{"formula": "ramsdellite titanium dioxide", "sg": "Pnma", "case": "at 20 GPa", "xc": "DFT-HSE06", "volume [Å³ per atom]": 8.6, "measured": "TiO2 (Pnma) at ambient pressure: volume = 11.43 Å³/atom (diffraction)"}
{"formula": "CsH₂N", "sg": "Cm", "xc": "PBEsol+SOC", "calculated smallest direct gap [eV]": 1.896}
{"formula": "Zr₂Ag₃", "sg": "P4/nmm", "case": "+2% biaxial strain in the (100) plane, other dimensions held", "xc": "DFT-r2SCAN", "density of states within about 0.2 eV of the Fermi level [states/eV per atom]": 0.605, "energy relative to the unstrained cell [meV/atom]": 11.31, "mean in-plane stress, positive in tension [GPa]": 4.481}
{"formula": "LaMn2GeSi", "sg": "I4mm", "xc": "vdW-DF", "volume [Å³ per atom]": 18.7}
{"formula": "LaTaO4", "sg": "I41/a", "case": "+1.2% biaxial strain in the (001) plane", "xc": "DFT-HSE06", "lattice constant a [Å]": 5.468, "lattice constant c [Å]": 11.49, "density [g/cm³]": 7.422, "mean distance to the nearest neighbour [Å]": 1.974, "shortest distance from Ta to its first shell of neighbours [Å]": 1.868, "longest distance from Ta to its first shell of neighbours [Å]": 1.868}
{"formula": "Al₆PAs₄Sb", "sg": "Pmm2", "xc": "DFT-r2SCAN", "remark": "doubtful: two programs disagree under PBEsol", "hole mass (harmonic mean over directions) [m_e]": 0.413}
{"formula": "Rb2Li2ThO4", "sg": "C2/m", "case": "+2.25% biaxial strain in the (010) plane, other dimensions held", "xc": "DFT-PBEsol", "remark": "without LO-TO splitting", "highest zone-center phonon frequency [cm⁻¹]": 546}
{"formula": "TeO₂ (tellurium dioxide)", "sg": "Pmc2₁", "xc": "SevenNet-0+D3(BJ) (machine-learned potential)", "formation energy [eV per atom]": -1.08, "measured": "TeO2 (P41212): formation enthalpy = -77.58 kcal/mol (291 K)"}
{"formula": "ordered Si₀.₅Ge₀.₂₅Sn₀.₂₅", "sg": "Fmm2", "xc": "PBE0", "calculated band gap [eV]": 0.99}
{"formula": "Nb₂MoO₈", "sg": "P1", "xc": "DFT-r2SCAN", "volume [Å³ per atom]": 14.1}
{"formula": "CdHg4Se2Te3", "sg": "R3m", "xc": "GAM", "lowest optical phonon at the zone centre (negative if imaginary) [cm⁻¹]": 15.93}
{"formula": "CsYIn2I4Br2", "sg": "P1", "case": "+1% uniaxial strain along [001]", "xc": "DFT-r2SCAN", "uniaxial stress, positive in tension [GPa]": 0.052}
{"formula": "PdSiS₃", "sg": "C2/m", "case": "-1.5% uniaxial strain along [010]", "xc": "DFT-HSE06", "calculated smallest direct gap [eV]": 2.566}
{"formula": "α-VIr", "sg": "Cmmm", "case": "+1.2% uniaxial strain along [010]", "xc": "DFT-HSE06", "lowest optical phonon at the zone centre (negative if imaginary) [cm⁻¹]": 128.0}
{"formula": "AgCu₂AsTe₄", "sg": "I4̄2m", "case": "+1.6% biaxial strain in the (001) plane, other dimensions held", "xc": "DFT-r2SCAN", "mean distance to the nearest neighbour [Å]": 2.622, "shortest distance from Te to its first shell of neighbours [Å]": 2.580, "longest distance from Te to its first shell of neighbours [Å]": 2.808}
{"formula": "Pd₂FeAu", "sg": "P4/mmm", "xc": "WC", "net magnetic moment [μB per atom]": 0.90}